As measured, unstrained Ta2O5 (Pmmm) has a volume of 12.73 Å³/atom (diffraction). Within DFT-PBEsol, Ta2O5 (space group Pmmn, orthorhombic) (-2% uniaxial strain along [001]) is found to have a V/N of 13.6 Å³ per atom.

Within r²SCAN+rVV10, CrRh2 (space group P6_3/mmc, hexagonal) (+2% biaxial strain in the (11-20) plane) is found to have a V/N of 13.3 Å³ per atom.

CaMg5P4 (space group P-3m1, trigonal) was studied in PET-OMAD-S (machine-learned potential), where its V/N equals 20.2 Å³ per atom.

ordered W1.5Mo0.5SiC3 (space group P3m1, trigonal) was studied in MS-B86bl, where its V/N equals 12.0 Å³ per atom.

WPtCu (space group P4/nmm) was studied in DFT-r2SCAN, where its V/N equals 14.2 Å³ per atom.

Within DFT (LDA), LaRuZnB2 (space group I-4m2, tetragonal) is found to have a V/N of 14.3 Å³ per atom.

Within r²SCAN+SOC, AgSn2 (space group Fm-3m, cubic) (+0.8% biaxial strain in the (111) plane) is found to have a V/N of 25.4 Å³ per atom.

Cd2Pt3Si (space group R-3m, rhombohedral) was studied in DFT-r2SCAN, where its V/N equals 16.6 Å³ per atom.

V3Mo2 (space group Fmmm) was studied in PET-OMAD-S (machine-learned potential), where its V/N equals 13.8 Å³ per atom.

Within SevenNet-0 (machine-learned potential), MgSc2HfO6 (space group R3, rhombohedral) is found to have a V/N of 11.8 Å³ per atom.

Li2HfCl6 (space group R-3, rhombohedral) (-2% uniaxial strain along [11-20]) was studied in r²SCAN+rVV10, where its V/N equals 21.9 Å³ per atom.

Within DFT-r2SCAN, TiV4Mo3 (space group P4/mmm) is found to have a V/N of 14.4 Å³ per atom.

Experimentally, Fe3Ga (Pm-3m) has a volume of 12.45 Å³/atom (diffraction). D019 Fe3Ga was studied in DFT-r2SCAN, where its V/N equals 12.2 Å³ per atom.

When KAs4O6Cl (P6/mmm) is measured, the volume is 17.68 Å³/atom (diffraction). Within SCAN+rVV10, lucabindiite (KAs4O6Cl) is found to have a V/N of 17.3 Å³ per atom.

Experiment gives ZnSe (F-43m) a volume of 22.55 Å³/atom (diffraction). ZnSe (space group P4_2/mnm, tetragonal) was studied in DFT-r2SCAN, where its V/N equals 23.9 Å³ per atom.

Within PET-OMat-S (machine-learned potential), NiPt2Au9 (space group C2/m, monoclinic) (+3% biaxial strain in the (001) plane) is found to have a V/N of 17.2 Å³ per atom.